Calculated properties

K2CoFeO4 (space group P2221)
functional: r²SCAN+U
formation enthalpy: -1.6 eV per atom

HgV2O6 (space group No. 12)
functional: r2SCAN
formation enthalpy: -2.1 eV per atom

LaBO2F2 (space group No. 5)
functional: r²SCAN+rVV10
formation enthalpy: -3.7 eV per atom

LuMgNi4 (space group No. 216)
functional: r2SCAN
formation enthalpy: -0.4 eV per atom

KMg2Cd2P3 (space group No. 166)
functional: r²SCAN+rVV10
formation enthalpy: -0.6 eV per atom

Hg3Cl2 (space group No. 139)
functional: r²SCAN+D3
formation enthalpy: -0.5 eV per atom

K3P (space group P-3c1)
functional: r2SCAN
formation enthalpy: -0.4 eV per atom

BaSrHg2O4 (space group No. 10)
functional: HSEsol
formation enthalpy: -1.7 eV per atom

Ta8HgSe (space group No. 99)
functional: r²SCAN+rVV10
formation enthalpy: -0.1 eV per atom

Li2PtGa (space group F-43m)
functional: r²SCAN+rVV10
formation enthalpy: -0.7 eV per atom

Cd3GaSb3 (space group C2221)
functional: r²SCAN+rVV10
formation enthalpy: 0.0 eV per atom

Li3Y3ZrO8 (space group No. 21)
functional: HSE06
formation enthalpy: -3.1 eV per atom

BeCoO2 (space group No. 33)
functional: r²SCAN+U
formation enthalpy: -2.1 eV per atom

MnPdAs (space group F-43m)
functional: r2SCAN
formation enthalpy: -0.4 eV per atom

LiPbVO4 (space group No. 43)
functional: r2SCAN
formation enthalpy: -2.2 eV per atom

α-MoCl5
functional: r²SCAN+U+rVV10
formation enthalpy: -0.9 eV per atom
measured: formation enthalpy = -527 kJ/mol (at 298.15 K)

HoIr2BeSi (space group I4mm)
functional: PBE
formation enthalpy: -0.9 eV per atom

NaUOsO6 (space group No. 4)
functional: r²SCAN+U
formation enthalpy: -2.2 eV per atom

K2Ca(CO3)2 (space group No. 166)
functional: r²SCAN+rVV10
formation enthalpy: -2.2 eV per atom

Li6NiCl8 (space group No. 225)
functional: r2SCAN
formation enthalpy: -1.9 eV per atom

TmHf5NiSb2 (space group No. 38)
functional: r2SCAN
formation enthalpy: -0.6 eV per atom

CdSnSeBr2 (space group Cmcm)
functional: r²SCAN+rVV10
formation enthalpy: -0.8 eV per atom

UPt2 (space group No. 63)
functional: r2SCAN
formation enthalpy: -0.9 eV per atom

NH4FeCl4 (space group No. 88)
functional: r²SCAN+rVV10
formation enthalpy: -0.9 eV per atom